Relaxed structures from a DFT study of Au on Zr's site in Pb2ZrTiO6 (R3m)

They can include metastable forms and reference structures, such as a clean host or a free molecule. Learned potentials proposed many of the starting structures, and made any amorphous part.

A periodic cell (AuO36Pb12Ti6Zr5, charge -1), relaxed in r2SCAN with forces of up to 0.25 eV/Å left:
60
Lattice="5.7339 -6.621 -4.7477 -2.867 8.2762 -4.7477 5.7339 6.621 4.7477" pbc="T T T"
O 3.739 2.598 -7.485
Ti 2.877 1.649 -6.184
O 4.345 5.664 -5.33
O 7.181 5.845 -5.313
O 5.614 -1.691 -5.25
O 4.296 0.921 -5.213
O 2.574 3.295 -5.183
O 1.451 5.921 -5.249
Pb 5.868 3.32 -4.896
Pb 2.878 -1.597 -4.799
Pb 0.147 3.268 -4.785
Pb 5.705 -6.512 -4.723
Zr 5.773 -0.01 -3.905
Zr 2.93 4.959 -3.867
Zr 8.678 4.997 -3.9
O 6.097 1.77 -3.014
O 7.047 4.23 -2.955
O 7.23 -1.045 -2.886
O 4.352 3.988 -2.864
O 1.331 8.919 -2.949
O 4.045 9.188 -2.881
O 3.038 -3.176 -2.832
O 4.2 -0.67 -2.781
O 1.257 4.266 -2.833
O 2.848 6.728 -2.85
O 8.547 6.691 -2.805
O 6.933 8.878 -2.78
Pb 5.783 -3.36 -2.474
Pb 8.586 1.763 -2.5
Pb 0.235 6.674 -2.542
Pb 5.931 6.663 -2.481
Pb 2.969 1.62 -2.445
Ti 5.829 3.387 -1.587
Ti 2.845 -1.695 -1.492
Ti 8.576 -1.582 -1.465
Ti -0.015 3.311 -1.477
Ti 2.954 8.238 -1.49
O 4.66 2.232 -0.842
O 7.393 2.676 -0.639
O 1.481 7.328 -0.62
O 2.674 9.906 -0.558
O 2.704 0.016 -0.522
O 8.492 -0.012 -0.531
O 1.556 2.65 -0.527
O 5.656 4.928 -0.497
O 7.131 7.323 -0.509
O 4.318 7.543 -0.512
O 4.39 12.327 -0.494
O 10.209 2.325 -0.428
Pb 5.57 0.047 -0.114
Pb 2.872 4.86 -0.047
Au 2.82 1.63 0.74
Zr 8.519 1.697 0.891
Zr 5.743 6.59 0.922
O 3.09 3.305 1.803
O 4.175 5.745 1.917
O 7.223 5.663 1.919
O 5.855 8.373 1.919
O 4.242 10.557 2.008
Pb 5.475 3.259 2.228

A periodic cell (AuO36Pb12Ti6Zr5, charge -1, atomic moments summing to 2 μB), relaxed in r2SCAN with forces of up to 0.11 eV/Å left:
60
Lattice="5.7339 -6.621 -4.7477 -2.867 8.2762 -4.7477 5.7339 6.621 4.7477" pbc="T T T"
O 3.966 2.637 -7.593
Ti 2.898 1.65 -6.229
O 5.559 -1.665 -5.278
O 4.366 0.977 -5.291
O 2.653 3.298 -5.274
O 4.382 5.641 -5.3
O 1.482 5.91 -5.281
O 7.232 5.931 -5.284
Pb 0.061 3.325 -4.794
Pb 5.793 3.306 -4.818
Zr 5.744 -0.016 -3.871
Zr 2.897 4.96 -3.863
Zr 8.631 4.989 -3.883
O 3.06 -3.225 -2.87
O 7.174 -1.025 -2.854
O 4.139 -0.729 -2.856
O 0.174 1.751 -2.87
O 5.94 1.755 -2.896
O 4.302 3.925 -2.852
O 7.005 4.246 -2.88
O 1.251 4.262 -2.872
O 8.709 6.723 -2.852
O 1.424 8.777 -2.86
O 4.101 9.184 -2.862
O 2.989 6.692 -2.838
O 7.085 8.892 -2.831
Pb 5.744 -3.365 -2.476
Pb 8.625 1.651 -2.459
Pb 0.145 6.705 -2.495
Pb 5.833 6.656 -2.464
Pb 2.867 1.654 -2.39
Ti 2.862 -1.697 -1.51
Ti 8.58 -1.646 -1.479
Ti -0.026 3.347 -1.505
Ti 5.763 3.325 -1.521
Ti 2.901 8.273 -1.482
O 2.667 -0.053 -0.593
O 8.451 -0.001 -0.554
O 4.467 2.3 -0.588
O 7.27 2.627 -0.574
O 1.498 2.684 -0.6
O 7.239 7.293 -0.553
O 2.674 9.918 -0.554
O 10.133 2.337 -0.536
O 5.591 4.94 -0.54
O 1.512 7.303 -0.543
O 4.375 7.578 -0.548
O 4.384 12.26 -0.544
Pb 5.614 0.042 -0.045
Pb 0.022 0.06 -0.041
Pb 2.879 4.9 -0.037
Pb 8.608 4.974 -0.05
Au 2.842 1.66 0.835
Zr 8.566 1.645 0.871
Zr 5.742 6.617 0.883
O 3.152 3.491 1.889
O 7.158 5.569 1.876
O 4.148 5.914 1.907
O 4.272 10.544 1.902
Pb 5.607 3.32 2.261

A periodic cell (AuO36Pb12Ti6Zr5, charge +1), relaxed in r2SCAN with forces of up to 0.17 eV/Å left:
60
Lattice="5.7339 -6.621 -4.7477 -2.867 8.2762 -4.7477 5.7339 6.621 4.7477" pbc="T T T"
O 4.237 2.659 -7.72
O 2.98 0.144 -7.59
Ti 2.773 1.584 -6.18
O 4.345 0.936 -5.303
O 2.786 3.309 -5.275
O 4.359 5.689 -5.305
O 7.161 5.812 -5.264
O 5.595 -1.67 -5.244
O 1.453 5.969 -5.212
Pb 5.738 3.325 -4.855
Pb 2.912 -1.66 -4.782
Zr 5.776 0.001 -3.868
Zr 2.834 4.949 -3.878
Zr 8.605 5.021 -3.89
O 1.331 8.904 -3.017
O 5.827 1.789 -2.863
O 3.021 -3.183 -2.815
O 7.227 -1.001 -2.844
O 4.15 -0.68 -2.826
O 4.39 4.136 -2.834
O 1.275 4.181 -2.832
O 7.076 4.18 -2.791
O 3.009 6.75 -2.847
O 7.27 9.048 -2.799
O 4.132 9.187 -2.803
Pb 5.893 -3.448 -2.504
Pb 2.859 1.504 -2.541
Pb 5.613 6.389 -2.483
Pb 0.012 6.824 -2.49
Pb 8.663 1.805 -2.429
Ti 2.877 -1.759 -1.514
Ti 5.786 3.279 -1.515
Ti -0.021 3.372 -1.495
Ti 8.581 -1.558 -1.422
Ti 2.951 8.243 -1.432
O 2.612 0.084 -0.578
O 4.367 2.316 -0.561
O 1.46 7.396 -0.583
O 10.088 2.4 -0.522
O 7.233 2.564 -0.527
O 1.515 2.668 -0.471
O 5.62 4.947 -0.523
O 4.327 7.537 -0.465
O 2.724 9.92 -0.54
O 4.381 12.327 -0.489
O 8.503 -0.024 -0.445
O 7.239 7.366 -0.45
Pb 5.696 -0.02 -0.067
Pb 0.051 0.061 -0.066
Pb 2.855 4.892 -0.052
Pb 5.741 9.906 0.005
Au 2.875 1.661 0.668
Zr 5.714 6.556 0.947
Zr 8.607 1.639 0.951
O 3.092 3.289 1.783
O 7.222 5.676 1.929
O 5.837 8.339 1.936
O 4.284 10.556 1.928
O 4.174 5.741 1.967
Pb 5.568 3.24 2.271

A periodic cell (AuO36Pb12Ti6Zr5, charge +3), relaxed in r2SCAN with forces of up to 0.20 eV/Å left:
60
Lattice="5.7339 -6.621 -4.7477 -2.867 8.2762 -4.7477 5.7339 6.621 4.7477" pbc="T T T"
O 4.354 2.334 -7.767
O 1.745 2.923 -7.522
Pb 3.109 4.61 -6.954
Ti 2.822 1.507 -6.169
O 1.58 5.573 -5.572
O 4.245 0.691 -5.332
O 7.116 5.637 -5.347
O 4.307 5.735 -5.343
O 5.825 -1.742 -5.218
O 3.116 3.24 -5.238
O -1.297 5.892 -5.141
Pb 3.004 -1.722 -4.912
Pb 5.802 3.282 -4.832
Zr 8.616 5.033 -3.935
Zr 5.797 -0.036 -3.827
Zr 2.855 4.945 -3.8
O 4.2 -0.878 -2.899
O 1.323 4.023 -2.874
O 2.69 6.767 -2.904
O 8.382 6.805 -2.855
O 1.46 9.33 -2.924
O 7.297 -0.812 -2.757
O 5.589 1.762 -2.818
O 7.13 4.054 -2.811
O 4.427 4.274 -2.773
O 4.238 9.039 -2.777
O 1.525 -0.699 -2.655
Pb 2.917 1.46 -2.562
Pb 8.688 1.866 -2.536
Pb 5.727 6.416 -2.472
Pb 0.047 6.824 -2.502
Ti 2.854 -1.79 -1.628
Ti 5.763 3.289 -1.503
Ti -0.031 3.358 -1.529
Ti 8.627 -1.551 -1.438
Ti 2.95 8.222 -1.445
O 1.343 2.204 -0.636
O 1.362 7.532 -0.576
O 3.235 0.076 -0.527
O 7.096 2.406 -0.503
O 9.94 2.572 -0.548
O 5.867 4.982 -0.537
O 4.208 7.311 -0.512
O 7.132 7.552 -0.455
O 2.958 9.892 -0.483
O 8.769 -0.069 -0.386
O 4.207 2.695 -0.431
Pb 0.064 0.095 -0.162
Pb 5.659 0.014 -0.107
Pb 2.84 4.914 -0.103
Pb 5.696 9.864 -0.05
Au 2.82 1.658 0.662
Zr 8.566 1.657 0.877
Zr 5.719 6.518 0.944
O 2.289 3.267 1.73
O 8.382 3.462 1.862
O 4.21 5.47 1.867
O 5.508 8.328 1.871
O 4.326 10.749 1.973
Pb 5.612 3.113 2.172

A periodic cell (AuO36Pb12Ti6Zr5, charge -3), relaxed in r2SCAN with forces of up to 0.16 eV/Å left:
60
Lattice="5.7339 -6.621 -4.7477 -2.867 8.2762 -4.7477 5.7339 6.621 4.7477" pbc="T T T"
O 3.115 0.089 -7.615
O 3.635 2.763 -7.627
Ti 2.826 1.651 -6.211
O 1.527 5.822 -5.374
O 5.584 -1.681 -5.32
O 4.28 0.891 -5.283
O 4.381 5.637 -5.332
O 2.643 3.229 -5.197
O 7.205 5.949 -5.199
Pb 2.943 -1.619 -4.806
Pb 0.057 3.302 -4.828
Pb 5.78 3.34 -4.741
Zr 5.812 0.014 -3.93
Zr 2.884 4.992 -3.905
Zr 8.613 4.976 -3.911
O 1.863 9.232 -2.952
O 3.097 -3.241 -2.931
O 7.212 -0.959 -2.867
O 4.257 -0.829 -2.935
O 5.893 1.75 -2.869
O 1.26 4.247 -2.909
O 2.865 6.752 -2.886
O 7.039 8.735 -2.91
Au -0.125 9.345 -2.927
O 4.315 4.057 -2.843
O 7.046 4.264 -2.814
O 4.312 9.093 -2.691
Pb 5.756 -3.175 -2.547
Pb 8.68 1.522 -2.483
Pb -0.048 6.486 -2.526
Pb 5.717 6.726 -2.508
Pb 2.869 1.603 -2.268
Ti 2.844 -1.74 -1.555
Ti -0.019 3.279 -1.551
Ti 8.621 -1.663 -1.515
Ti 5.801 3.351 -1.511
Ti 2.902 8.226 -1.507
O 2.979 -0.112 -0.674
O 4.397 2.465 -0.663
O 1.456 2.628 -0.669
O 8.439 0.035 -0.575
O 10.129 2.296 -0.576
O 7.151 7.293 -0.617
O 1.41 7.443 -0.628
O 7.199 2.591 -0.503
O 5.591 4.919 -0.454
O 4.318 7.5 -0.508
O 2.692 9.928 -0.525
O 4.437 12.284 -0.511
Pb 5.373 0.112 -0.22
Pb 2.935 4.458 -0.124
Pb 0.006 0.079 -0.043
Zr 8.531 1.603 0.847
Zr 5.734 6.568 0.877
O 5.859 8.394 1.815
O 3.209 3.594 1.924
O 7.266 5.663 1.869
O 4.303 10.599 1.882
O 4.232 6.031 2.065
Pb 5.52 3.133 2.168

A periodic cell (AuO36Pb12Ti6Zr5, charge -2, atomic moments summing to 0.9 μB), relaxed in r2SCAN with forces of up to 0.19 eV/Å left:
60
Lattice="5.7339 -6.621 -4.7477 -2.867 8.2762 -4.7477 5.7339 6.621 4.7477" pbc="T T T"
O 3.122 0.094 -7.612
O 3.691 2.775 -7.63
Ti 2.813 1.662 -6.196
O 5.534 -1.631 -5.36
O 1.536 5.864 -5.367
O 4.295 0.958 -5.286
O 4.378 5.634 -5.337
O 2.613 3.257 -5.214
O 7.197 5.925 -5.226
Pb 2.925 -1.607 -4.796
Pb 5.758 3.339 -4.709
Zr 5.81 0.008 -3.938
Zr 2.873 4.995 -3.905
Zr 8.603 4.974 -3.91
O 1.895 9.24 -2.974
Au -0.072 9.438 -2.974
O 3.079 -3.23 -2.914
O 7.213 -1.008 -2.895
O 4.245 -0.789 -2.917
O 5.945 1.745 -2.883
O 4.309 4.033 -2.865
O 1.207 4.31 -2.915
O 2.905 6.753 -2.884
O 7.069 8.757 -2.904
O 7.031 4.261 -2.835
O 4.327 9.101 -2.69
Pb 5.73 -3.191 -2.549
Pb 8.646 1.542 -2.488
Pb -0.036 6.455 -2.51
Pb 5.719 6.708 -2.493
Pb 2.864 1.604 -2.255
Ti -0.047 3.272 -1.558
Ti 2.848 -1.72 -1.532
Ti 8.609 -1.66 -1.491
Ti 5.808 3.346 -1.511
Ti 2.917 8.216 -1.506
O 4.414 2.452 -0.675
O 1.442 2.665 -0.673
O 1.416 7.432 -0.651
O 2.952 -0.09 -0.606
O 8.461 0.003 -0.586
O 10.121 2.315 -0.555
O 7.162 7.297 -0.592
O 7.222 2.567 -0.53
O 5.627 4.924 -0.478
O 4.328 7.5 -0.502
O 2.715 9.927 -0.53
O 4.447 12.29 -0.496
Pb 5.4 0.107 -0.241
Pb 2.937 4.468 -0.099
Pb 5.752 9.914 -0.097
Pb 0.023 0.079 -0.024
Zr 8.548 1.62 0.857
Zr 5.728 6.556 0.889
O 5.822 8.382 1.842
O 3.158 3.416 1.926
O 7.262 5.681 1.901
O 4.277 10.59 1.884
O 4.197 5.882 1.988
Pb 5.569 3.138 2.2

A periodic cell (AuO36Pb12Ti6Zr5, atomic moments summing to 1 μB), relaxed in r2SCAN with forces of up to 0.17 eV/Å left:
60
Lattice="5.7339 -6.621 -4.7477 -2.867 8.2762 -4.7477 5.7339 6.621 4.7477" pbc="T T T"
O 3.904 2.626 -7.594
Ti 2.901 1.651 -6.213
O 5.614 -1.686 -5.257
O 4.316 0.945 -5.26
O 4.348 5.669 -5.32
O 7.17 5.831 -5.295
O 2.634 3.309 -5.244
O 1.449 5.942 -5.241
Pb 5.861 3.319 -4.879
Pb 5.704 -6.539 -4.792
Pb 2.885 -1.607 -4.792
Pb 0.15 3.28 -4.793
Zr 5.773 -0.005 -3.892
Zr 2.931 4.97 -3.868
Zr 8.674 4.986 -3.905
O 1.307 8.897 -2.972
O 7.224 -1.034 -2.87
O 5.983 1.761 -2.924
O 7.047 4.21 -2.89
O 4.07 9.17 -2.854
O 3.038 -3.187 -2.827
O 4.175 -0.691 -2.818
O 0.154 1.737 -2.831
O 4.336 3.981 -2.835
O 1.272 4.238 -2.85
O 2.847 6.737 -2.84
O 8.573 6.706 -2.828
O 7.041 8.91 -2.805
Pb 5.791 -3.345 -2.486
Pb 2.919 1.614 -2.475
Pb 8.576 1.763 -2.47
Pb 0.23 6.68 -2.545
Pb 5.967 6.656 -2.493
Ti 5.782 3.365 -1.555
Ti 2.851 -1.708 -1.503
Ti 8.577 -1.583 -1.457
Ti -0.032 3.328 -1.495
Ti 2.968 8.237 -1.465
O 4.507 2.276 -0.667
O 7.312 2.613 -0.595
O 1.473 7.356 -0.59
O 2.671 9.908 -0.554
O 2.645 0.036 -0.549
O 8.498 -0.018 -0.517
O 10.163 2.34 -0.476
O 1.545 2.656 -0.522
O 5.653 4.928 -0.516
O 7.19 7.338 -0.524
O 4.332 7.545 -0.494
O 4.382 12.321 -0.503
Pb 5.605 0.051 -0.1
Pb 2.864 4.871 -0.057
Au 2.81 1.627 0.731
Zr 8.537 1.684 0.906
Zr 5.736 6.589 0.916
O 3.085 3.296 1.801
O 7.216 5.648 1.904
O 4.186 5.738 1.925
O 4.263 10.546 1.976
Pb 5.506 3.274 2.234

A periodic cell (AuO36Pb12Ti6Zr5, charge +2, atomic moments summing to 0.9 μB), relaxed in r2SCAN with forces of up to 0.14 eV/Å left:
60
Lattice="5.7339 -6.621 -4.7477 -2.867 8.2762 -4.7477 5.7339 6.621 4.7477" pbc="T T T"
O 4.195 2.728 -7.715
O 3.025 0.147 -7.602
Ti 2.776 1.585 -6.172
O 5.55 -1.659 -5.256
O 4.353 0.974 -5.295
O 2.723 3.312 -5.277
O 4.36 5.653 -5.323
O 7.17 5.835 -5.255
O 1.456 6.017 -5.203
Pb 5.718 3.283 -4.877
Pb 2.902 -1.672 -4.78
Pb 0.018 3.275 -4.741
Zr 5.773 -0.008 -3.856
Zr 2.844 4.954 -3.87
Zr 8.604 4.999 -3.885
O 1.29 8.843 -3.053
O 7.212 -1.049 -2.855
O 5.865 1.783 -2.86
O 3.058 -3.195 -2.799
O 4.133 -0.655 -2.813
O 4.365 4.093 -2.831
O 1.254 4.218 -2.824
O 7.056 4.212 -2.767
O 3.03 6.755 -2.842
O 7.236 8.998 -2.798
O 4.097 9.219 -2.802
Pb 5.847 -3.418 -2.503
Pb 2.888 1.525 -2.538
Pb 5.635 6.41 -2.463
Pb 0.015 6.754 -2.478
Pb 8.667 1.766 -2.421
Ti 2.861 -1.761 -1.506
Ti 5.803 3.293 -1.526
Ti -0.021 3.363 -1.49
Ti 8.578 -1.578 -1.421
Ti 2.946 8.233 -1.428
O 2.495 0.098 -0.584
O 4.37 2.218 -0.589
O 1.465 7.377 -0.582
O 10.102 2.374 -0.508
O 7.237 2.577 -0.517
O 5.577 4.928 -0.51
O 7.245 7.327 -0.461
O 4.337 7.556 -0.46
O 2.679 9.921 -0.548
O 4.384 12.297 -0.491
O 8.458 -0.033 -0.446
O 1.532 2.733 -0.448
Pb 5.688 -0.007 -0.067
Pb 2.869 4.89 -0.057
Pb 0.038 0.061 -0.036
Au 2.861 1.658 0.663
Zr 8.599 1.632 0.952
Zr 5.713 6.554 0.962
O 3.194 3.286 1.761
O 7.199 5.618 1.926
O 4.269 10.533 1.935
O 4.158 5.771 1.976
O 5.867 8.335 1.954
Pb 5.589 3.238 2.283

A periodic cell (AuO36Pb12Ti6Zr5, charge +4, atomic moments summing to 0.9 μB), relaxed in r2SCAN with forces of up to 0.26 eV/Å left:
60
Lattice="5.7339 -6.621 -4.7477 -2.867 8.2762 -4.7477 5.7339 6.621 4.7477" pbc="T T T"
O 4.42 2.061 -7.839
O 1.808 3.033 -7.621
Pb 2.872 4.937 -7.014
Ti 2.87 1.572 -6.174
O 3.15 3.327 -5.363
O 4.172 5.895 -5.402
O 5.959 -1.714 -5.315
O 1.36 5.532 -5.343
O 7.003 5.57 -5.3
O 4.201 0.672 -5.239
Pb 2.954 -1.696 -4.862
Pb 5.731 3.309 -4.924
Zr 5.863 -0.015 -3.856
Zr 8.563 5.019 -3.916
Zr 2.861 4.957 -3.823
O 7.91 -3.437 -3.001
O 4.626 -1.464 -2.901
O 1.441 3.874 -2.868
O 2.691 6.755 -2.857
O 8.296 6.828 -2.862
O 1.463 9.334 -2.928
O 7.458 -0.722 -2.831
O 1.761 -0.645 -2.82
O 5.583 1.678 -2.755
O 7.167 3.994 -2.773
O 4.469 4.222 -2.843
O 4.26 8.995 -2.754
Pb 2.855 1.659 -2.548
Pb 8.647 1.8 -2.527
Pb 0.093 6.726 -2.514
Pb 5.745 6.486 -2.439
Ti -0.082 3.389 -1.567
Ti 2.783 -1.766 -1.508
Ti 5.778 3.307 -1.534
Ti 8.615 -1.533 -1.437
Ti 2.965 8.206 -1.412
O 3.295 0.034 -0.585
O 1.314 2.073 -0.636
O 9.916 2.664 -0.553
O 1.356 7.574 -0.553
O 7.059 2.384 -0.475
O 5.875 4.981 -0.542
O 4.214 7.315 -0.454
O 7.107 7.649 -0.508
O 2.978 9.922 -0.49
O 8.812 -0.039 -0.397
O 4.129 2.726 -0.421
O 4.259 12.668 -0.424
Pb 5.676 0.041 -0.091
Pb -0.019 0.124 -0.076
Pb 2.89 4.874 -0.099
Pb 5.72 9.862 -0.07
Au 2.79 1.593 0.657
Zr 8.534 1.706 0.9
Zr 5.765 6.521 0.952
O 4.327 5.417 1.927
O 5.5 8.303 1.906
O 4.411 10.839 1.923
O 8.275 3.432 1.953
Pb 5.578 3.117 2.198

A periodic cell (AuO36Pb12Ti6Zr5, charge +4, atomic moments summing to 0.9 μB), relaxed in r2SCAN with forces of up to 0.20 eV/Å left:
60
Lattice="5.7339 -6.621 -4.7477 -2.867 8.2762 -4.7477 5.7339 6.621 4.7477" pbc="T T T"
O 4.104 2.777 -7.694
O 3.036 0.114 -7.619
Ti 2.824 1.618 -6.203
O 4.385 1.037 -5.323
O 2.615 3.317 -5.3
O 7.223 5.9 -5.268
O 5.495 -1.705 -5.162
O 4.415 5.603 -5.221
O 1.487 6.078 -5.24
Pb 5.732 3.282 -4.99
Pb 2.883 -1.573 -4.826
Pb 0.093 3.258 -4.824
Zr 5.778 0.063 -3.86
Zr 2.818 4.975 -3.857
Zr 8.61 4.966 -3.898
O 1.249 8.826 -2.966
O 3.902 -0.246 -2.857
O 0.66 1.686 -2.871
O 3.196 -3.127 -2.827
O 7.138 -1.022 -2.775
O 6.027 1.78 -2.827
O 4.007 3.575 -2.815
O 1.171 4.349 -2.81
O 6.901 4.321 -2.817
O 3.051 6.715 -2.776
O 7.148 8.922 -2.817
O 4.13 9.236 -2.772
Pb 5.828 -3.362 -2.486
Pb 8.601 1.6 -2.479
Pb 5.8 6.655 -2.518
Pb 0.046 6.758 -2.517
Pb 2.851 1.679 -2.316
Ti 5.861 3.334 -1.568
Ti 2.802 -1.766 -1.501
Ti -0.097 3.435 -1.507
Ti 8.572 -1.594 -1.397
Ti 2.972 8.243 -1.404
O 2.438 0.121 -0.579
O 4.343 2.064 -0.587
O 1.706 2.732 -0.584
O 7.274 7.244 -0.552
O 10.207 2.271 -0.537
O 7.238 2.666 -0.505
O 5.465 4.916 -0.541
O 1.48 7.352 -0.534
O 2.623 9.924 -0.533
O 4.434 12.244 -0.471
O 8.426 -0.021 -0.444
O 4.369 7.651 -0.386
Pb 5.687 -0.009 -0.051
Pb 2.868 4.931 -0.087
Au 2.837 1.648 0.715
Zr 8.593 1.693 0.924
Zr 5.741 6.499 0.915
O 3.177 3.307 1.787
O 7.108 5.447 1.924
O 4.13 5.894 1.979
O 4.251 10.44 1.96
Pb 5.579 3.223 2.247
Pb 5.708 6.679 4.687

A periodic cell (AuO36Pb12Ti6Zr5, charge +3), relaxed in r2SCAN with forces of up to 0.14 eV/Å left:
60
Lattice="5.7339 -6.621 -4.7477 -2.867 8.2762 -4.7477 5.7339 6.621 4.7477" pbc="T T T"
O 4.137 3.124 -7.579
O 1.602 2.531 -7.523
Pb 2.586 4.623 -7.098
Ti 2.762 1.527 -6.156
O 1.689 5.818 -5.496
O 7.217 5.621 -5.401
O 5.566 -1.628 -5.291
O 4.355 0.973 -5.341
O 2.755 3.292 -5.233
O 4.546 5.641 -5.055
Pb 5.856 3.337 -4.977
Pb 2.988 -1.745 -4.867
Zr 5.666 0.061 -3.94
Zr 2.907 4.97 -3.858
Zr 8.674 5.028 -3.905
O 4.095 -0.712 -2.954
O 3.314 -3.263 -2.944
O 7.163 -2.151 -2.946
O 1.219 4.185 -2.894
O 2.714 6.773 -2.853
O 8.662 6.817 -2.878
O 5.67 1.778 -2.807
O 7.011 4.224 -2.817
O 4.187 9.145 -2.726
O 1.259 9.226 -2.741
O 4.223 4.111 -2.621
Pb 8.87 1.805 -2.548
Pb 5.745 6.389 -2.499
Pb 0.155 6.863 -2.537
O 7.017 -0.792 -2.408
Pb 3.023 1.665 -2.423
Ti 2.839 -1.697 -1.575
Ti 5.837 3.29 -1.534
Ti 0.032 3.415 -1.48
Ti 2.964 8.249 -1.414
Ti 8.64 -1.622 -1.342
O 2.942 -0.227 -0.554
O 1.546 2.691 -0.552
O 10.163 2.368 -0.522
O 7.251 2.536 -0.499
O 5.643 4.929 -0.535
O 1.462 7.349 -0.517
O 4.262 7.358 -0.486
O 4.451 12.159 -0.542
O 8.82 -0.109 -0.356
O 4.374 2.359 -0.447
Pb 2.978 5.001 -0.355
O 7.216 7.316 -0.444
O 2.793 9.815 -0.389
Pb 5.407 0.043 -0.102
Pb 0.089 0.284 -0.048
Pb 5.75 9.859 0
Zr 8.535 1.553 0.847
Au 2.851 1.969 0.832
Zr 5.715 6.462 0.956
O 7.15 5.44 1.941
O 4.078 5.515 1.861
O 5.686 8.244 1.924
O 4.24 10.561 1.971
Pb 5.723 3.183 2.248

A periodic cell (AuO36Pb12Ti6Zr5, charge +2, atomic moments summing to 0.9 μB), relaxed in r2SCAN with forces of up to 0.14 eV/Å left:
60
Lattice="5.7339 -6.621 -4.7477 -2.867 8.2762 -4.7477 5.7339 6.621 4.7477" pbc="T T T"
O 4.427 2.313 -7.742
O 1.619 2.538 -7.601
Ti 2.75 1.62 -6.19
O 4.271 0.836 -5.322
O 2.933 3.328 -5.306
O 7.132 5.717 -5.299
O 4.338 5.799 -5.267
O 1.504 5.851 -5.317
O 5.672 -1.694 -5.243
Pb 5.619 3.358 -4.882
Pb 5.735 -6.495 -4.771
Pb 3.06 -1.655 -4.819
Zr 5.845 0.012 -3.881
Zr 2.799 4.951 -3.857
Zr 8.595 5.017 -3.897
O 1.501 9.202 -3.028
O 4.237 -0.784 -2.893
O 4.405 4.21 -2.867
O 2.849 6.768 -2.862
O 7.274 -0.901 -2.806
O 5.628 1.774 -2.822
O 1.321 4.032 -2.816
O 7.094 4.119 -2.774
O 8.569 6.752 -2.833
O 4.21 9.078 -2.765
Pb 3.055 1.492 -2.571
Pb 8.801 1.791 -2.469
Pb 5.631 6.423 -2.499
Pb -0.08 6.848 -2.49
Pb 2.557 11.415 -2.494
Pb 5.74 -3.311 -2.448
Ti 2.825 -1.743 -1.524
Ti 0.021 3.349 -1.494
Ti 5.842 3.301 -1.536
Ti 8.57 -1.553 -1.426
Ti 2.946 8.219 -1.441
O 3.031 0.067 -0.588
O 5.661 4.988 -0.555
O 1.368 7.52 -0.612
O 8.663 -0.011 -0.461
O 1.343 2.377 -0.453
O 7.113 2.488 -0.474
O 9.982 2.495 -0.54
O 4.181 2.604 -0.542
O 4.238 7.425 -0.458
O 7.144 7.507 -0.462
O 2.859 9.935 -0.542
O 4.39 12.453 -0.422
Pb 5.645 -0.069 -0.107
Pb 3.004 4.842 -0.061
Pb 5.663 9.868 0
Au 2.874 1.651 0.666
Zr 8.559 1.653 0.937
Zr 5.77 6.53 0.944
O 2.929 3.272 1.806
O 8.691 3.432 1.938
O 4.23 5.612 1.911
O 5.587 8.318 1.922
O 4.321 10.658 1.934
O 7.289 5.765 1.974

A periodic cell (AuO36Pb12Ti6Zr5, atomic moments summing to 1 μB), relaxed in r2SCAN with forces of up to 0.20 eV/Å left:
60
Lattice="5.7339 -6.621 -4.7477 -2.867 8.2762 -4.7477 5.7339 6.621 4.7477" pbc="T T T"
O 3.967 2.549 -7.593
Ti 2.913 1.629 -6.225
O 5.679 -1.67 -5.318
O 4.263 0.843 -5.259
O 2.716 3.293 -5.255
O 4.328 5.713 -5.343
O 7.146 5.738 -5.319
O 1.462 5.85 -5.298
Pb 5.843 3.313 -4.858
Pb 2.952 -1.613 -4.811
Pb 0.17 3.249 -4.816
Zr 5.828 -0.022 -3.906
Zr 2.942 4.96 -3.898
Zr 8.674 4.991 -3.947
O 1.44 9.135 -2.975
O 7.278 -0.993 -2.879
O 4.223 -0.762 -2.867
O 5.782 1.738 -2.918
O 4.417 4.091 -2.875
O 7.13 4.05 -2.916
O 1.287 4.211 -2.867
O 2.749 6.744 -2.882
O 4.133 9.077 -2.857
O 8.495 6.682 -2.833
O 7.095 8.962 -2.846
Pb 5.873 -3.376 -2.491
Pb 3.056 1.501 -2.527
Pb 8.645 1.88 -2.497
Pb 0.224 6.564 -2.525
Pb 5.947 6.671 -2.491
Ti 5.794 3.365 -1.559
Ti 2.861 -1.756 -1.526
Ti 8.599 -1.58 -1.464
Ti 0.02 3.289 -1.52
Ti 2.975 8.217 -1.477
O 2.931 0.028 -0.568
O 4.43 2.446 -0.643
O 7.245 2.516 -0.608
O 5.763 4.966 -0.559
O 1.436 7.415 -0.608
O 2.765 9.893 -0.574
O 8.617 -0.049 -0.503
O 10.092 2.391 -0.53
O 1.422 2.503 -0.516
O 7.142 7.428 -0.536
O 4.296 7.452 -0.511
O 4.393 12.396 -0.476
Pb 5.571 0.023 -0.114
Pb 2.938 4.858 -0.051
Pb 11.401 0.109 -0.031
Au 2.811 1.61 0.707
Zr 8.528 1.682 0.878
Zr 5.769 6.568 0.918
O 2.925 3.285 1.784
O 8.683 3.432 1.895
O 4.225 5.647 1.889
O 7.304 5.766 1.908
O 5.786 8.366 1.883
O 4.289 10.589 1.934
Pb 5.42 3.126 2.181
